Formula; Symmetry; Functional; Remark; Result; experiment
Be; P63/mmc; PW91; doubtful; density of states within about 0.4 eV of the Fermi energy 0.054 states/eV per atom; -
rock-salt niobium carbide; Fm-3m, No. 225; PBE; doubtful; density of states within about 0.4 eV of the Fermi energy 0.359 states/eV per atom; -
Au (gold); -; LDA; -; "density of states within about 0.4 eV of the Fermi energy 0.301 states/eV per atom; G_VRH 25.53 GPa; modulus of elasticity (Hill average) 73.37 GPa; c11 212.9 GPa; c12 184.1 GPa; c44 37.44 GPa"; shear modulus = 28 GPa (hard), Young's modulus = 79 GPa, C11 = 190 GPa (fcc, 298 K), C12 = 157 GPa (fcc, single crystal, 298 K), C44 = 42 GPa (fcc, 298 K)
γ2′-CdAu; -; PBEsol; -; "density of states within about 0.4 eV of the Fermi energy 0.281 states/eV per atom; G_VRH 22.36 GPa; modulus of elasticity (Hill average) 63.07 GPa; maximum zone-centre vibrational frequency of the computational cell 153.4 cm⁻¹; VRH Poisson's ratio 0.410; speed of sound (longitudinal, polycrystalline) 3.234 km/s"; -
IrRh3; Pm-3m; PBEsol; -; "density of states within about 0.4 eV of the Fermi energy 1.247 states/eV per atom; G_VRH 192.4 GPa; modulus of elasticity (Hill average) 481.2 GPa; maximum zone-centre vibrational frequency of the computational cell 233.5 cm⁻¹; enthalpy of mixing ΔH_mix with respect to pure Fm-3m iridium and Fm-3m rhodium -13.40 meV/atom; VRH Poisson's ratio 0.251"; -
TiN (titanium nitride); -; PBE; -; density of states within about 0.4 eV of the Fermi energy 0.425 states/eV per atom; -
cubic Li (lithium); Im-3m, No. 229; WC; -; density of states within about 0.4 eV of the Fermi energy 0.492 states/eV per atom; -
cubic AuMgSb; F-43m, No. 216; LAK; doubtful; density of states within about 0.4 eV of the Fermi energy 0.116 states/eV per atom; -
B2 TlMg; -; r2SCAN; -; density of states within about 0.4 eV of the Fermi energy 0.357 states/eV per atom; -
trigonal Ag2ZnLa3; P-3m1, No. 164; r2SCAN; -; "density of states within about 0.4 eV of the Fermi energy 0.926 states/eV per atom; energy of mixing ΔE_mix (reference states: LaZn and LaAg, both in space group Pm-3m) 2.808 meV/atom"; -
tetragonal PtIr; P4/mmm, No. 123; PBEsol; -; "density of states within about 0.4 eV of the Fermi energy 1.298 states/eV per atom; G_VRH 141.8 GPa; modulus of elasticity (Hill average) 373.2 GPa; maximum zone-centre vibrational frequency of the computational cell 197.7 cm⁻¹; enthalpy of mixing ΔH_mix with respect to pure Fm-3m platinum and Fm-3m iridium 109.1 meV/atom; VRH Poisson's ratio 0.316"; -
Cu (copper); -; PBE; -; density of states within about 0.4 eV of the Fermi energy 0.335 states/eV per atom; -